DFT results

1. silicon ditelluride (P3̄m1), keeping the VTe₂ lattice: LDA D(EF) 0.451 states/eV per atom, ⟨vF⟩ 7.770 10⁵ m/s
2. LiBiTi2O6 (R3), +3% biaxial strain in the (0001) plane, other dimensions held: PBE CBM effective mass 0.95 mₑ
3. InScY₂N₄ (I4/mmm), +2% isotropic strain within the (110) plane: PBE mean atomic volume 14.0 A^3/atom
4. tetradymite-type Sb2SeTe2 (R-3m), -0.8% biaxial strain in the (0001) plane: PET-OMAD-S+D3(BJ) (machine-learned potential) lowest ω_opt(Γ) (< 0 if imaginary) 52.49 1/cm
5. TlSe-type TlInTe₂: PBEsol density 7.574 g/cm³, mean nearest-neighbor separation 3.008 Å, cell length a 8.404 Å, c-axis lattice parameter 7.132 Å, average distance from the In site to its 4 nearest neighbors 2.827 Å; vs observed: a = 8.478, c = 7.186 Å (diffraction)
6. sodium tantalum oxide (R3̄): PBEsol lowest ω_opt(Γ) (< 0 if imaginary) 112.2 1/cm
7. AuTm (Pm3̄m): PBE magnetic moment 0.66 Bohr magnetons per atom
8. vanadium(V) oxide (Cmmm): PBE ΔEf -2.14 eV per atom; vs observed: V2O5 (orthorhombic, Pmmn): formation enthalpy = -1551 kJ/mol (298 K)
9. Sc2Y2AlN5 (C2/m): mBJ mh* (harmonic average over directions) 0.477 mₑ
10. Cd₂SnSeTe₂ (P3̄m1), keeping the SnGe₂SeTe₂ lattice: HSE06 calculated band gap 0.00 eV
11. NbHfO₄ (R3̄m): r2SCAN cell length a 3.527 Å, c-axis lattice parameter 17.48 Å, density 8.872 g/cm³, mean nearest-neighbor separation 2.163 Å, shortest Hf–neighbor distance in the first coordination shell 2.167 Å, longest center-to-vertex distance in the Hf coordination polyhedron 2.195 Å
12. Sc₂CdS₄ (Aem2): HSE06 (remark: doubtful: it includes the strain energy of another functional's geometry) relative energy vs. I4̄ ordering 14.39 meV per atom
13. Y₂GeMoS₈ (I4̄m2): B3LYP calculated smallest valence-to-conduction band gap at the same k-point 1.997 eV
14. MoW₂VSi₈ (P2/m): PBE ΔEf -0.40 eV per atom
15. Hf2ZrGeO8 (Cm): PBE0 calculated band gap 6.11 eV
16. SbB2As3 (P-3m1): PBE+D3(BJ) cell length a 3.355 Å, c-axis lattice parameter 21.53 Å, density 5.828 g/cm³, mean nearest-neighbor separation 2.105 Å
17. HfTaAlC (P-3m1), on the lattice of TiTaAlC: r2SCAN calculated band gap 0.00 eV
18. IrW₃Ti₄Si₈ (Pm): PBEsol cell length a 5.956 Å, lattice constant b 3.966 Å, c-axis lattice parameter 9.566 Å, density 8.525 g/cm³, mean nearest-neighbor separation 2.484 Å, conventional unit-cell parameter β 90.89 degrees
19. ordered Si₁.₅Ge₁.₅N₄ (R3), ε_[0001] = +4.5%, uniaxial: PBE+D3(BJ) calculated band gap 2.41 eV
20. Y2Ni3SbCl (R3m): PBEsol mean atomic volume 18.0 A^3/atom
21. Co₂Mg₄O₇ (Cmc2₁): PBE+U maximum local spin moment 2.880 Bohr magnetons
22. Sn₃CGe₂ (P3m1): LDA Hill shear modulus 41.77 GPa, polycrystalline Young's modulus (Hill) 104.5 GPa, elastic tensor component C11 124.2 GPa, elastic tensor component C12 43.86 GPa, elastic tensor component C13 33.72 GPa, elastic tensor component C33 158.6 GPa
23. aluminium tantalate (Cmc2₁): PET-OMat-S (machine-learned potential) mean atomic volume 12.2 A^3/atom; vs observed: AlTaO4 (C2/m): volume = 11.73 Å³/atom (diffraction)
24. indium(III) phosphide, -1% isotropic strain within the (001) plane: PBE (remark: without LO-TO splitting) highest optical phonon frequency at Γ 288 1/cm; vs observed: unstrained InP (zinc blende (B3), F-43m): highest zone-centre phonon = 306.9 cm⁻¹ (confocal micro-Raman)